CsNa2LaI6 in R3, No. 146
functional: SevenNet-l3i5+D3(BJ) (machine-learned potential)
remark: without LO-TO splitting
highest zone-center phonon: 148 cm-1

RuCoNiAl3 in P4mm, No. 99, -2% biaxial strain in the (110) plane
functional: DFT (PBEsol)
remark: without LO-TO splitting
highest zone-center phonon: 420 cm-1

LaCN2Cl in P21/m, No. 11
functional: DFT (PBEsol)
volume: 16 Å³/atom
experiment: volume 15.92 Å³/atom (diffraction)

CsPdBr3 in C2/m, No. 12, +4.5% biaxial strain in the (100) plane
functional: r²SCAN+D3(BJ)-ATM
volume: 38 Å³/atom

Ga7P3As3Sb in R3m, No. 160
functional: r²SCAN+SOC
remark: doubtful: it includes the strain energy of another functional's geometry
formation energy: -0.4 eV/atom

Be2CuScTe4 in I-42m, No. 121
functional: r2SCAN meta-GGA
electron effective mass: 0.76 m_e

Sn4Si3GeSe12 in P1
functional: rVV10
hole mass (harmonic mean over directions): 0.974 m_e
shear modulus (Hill average): 14.13 GPa
Young's modulus (Hill average): 35.46 GPa
highest zone-centre vibration of the computed cell: 434.0 cm⁻¹
energy of mixing from SnGeSe3 and SnSiSe3 in the P21/c structure: 0.468 meV/atom
Poisson's ratio (Hill average): 0.255

I4BrCl in P1, No. 1
functional: PBEsol+D3(BJ)
volume: 35 Å³/atom

HfSc3In4 in I4/mmm, No. 139
functional: HSE06 hybrid DFT
density of states within about 0.2 eV of the Fermi level: 0.627 states/eV per atom

Ca2NiIn in P4/mmm, No. 123
functional: r2SCAN meta-GGA
density: 4.429 g/cm³
mean distance to the nearest neighbour: 3.067 Å
mean distance from Ni to its 8 nearest neighbours: 2.979 Å

RhSn in P63/mmc
functional: DFT-LDA
volume: 18 Å³/atom
experiment: RhSn (P213): volume 16.92 Å³/atom (diffraction)

Mg5ZnS2Te4 in P3m1, No. 156
functional: HSE06 hybrid DFT
volume: 29 Å³/atom

AlBN2 in P-4m2, No. 115, +1% biaxial strain in the (001) plane
functional: rSCAN
calculated band gap: 3.3 eV

ScMoN3 in Ama2, No. 40, +1.5% biaxial strain in the (100) plane
functional: DFT (PBEsol)
volume: 13 Å³/atom

SrCaPt2Ga2 in P-3m1, No. 164, on the lattice of SrYPt2Ga2
functional: AM05
density of states within about 0.2 eV of the Fermi level: 0.598 states/eV per atom

L12 TaRh3 in Pm-3m, No. 221, -1.2% uniaxial strain along [110]
functional: r2SCAN meta-GGA
remark: without LO-TO splitting
highest zone-center phonon: 240 cm-1

Sc3AlN4 in I4/mmm, No. 139, at 10 GPa
functional: HSE06 hybrid DFT
calculated band gap: 1.3 eV

WGe2 in I4/mmm, No. 139, -0.75% uniaxial strain along [100]
functional: DFT (PBEsol)
volume: 15 Å³/atom

SrGa2Bi in P4/mmm, No. 123
functional: DFT (PBEsol)
remark: without LO-TO splitting
highest zone-center phonon: 152 cm-1

CrCdAlF6 in P312, No. 149, on the lattice of CrCdInF6
functional: SevenNet-l3i5 (machine-learned potential)
lowest optical phonon at the zone centre (negative if imaginary): -41.07 cm⁻¹

PtPd2 in I4/mmm
functional: r2SCAN meta-GGA
calculated band gap: 0.0 eV

CsRbSn2O3 in R-3m, No. 166, at 6 GPa
functional: QSGW
calculated smallest direct gap: 2.015 eV

W2GaSi3 in P4mm
functional: DFT-LDA
density of states within about 0.2 eV of the Fermi level: 0.321 states/eV per atom

InNiO2 in C2/m
functional: HSE06 hybrid DFT
remark: doubtful: this method may have relaxed the cell to another structure than the given one
density of states within about 0.4 eV of the Fermi level: 0.068 states/eV per atom
spin polarisation near the Fermi level: 71.00 %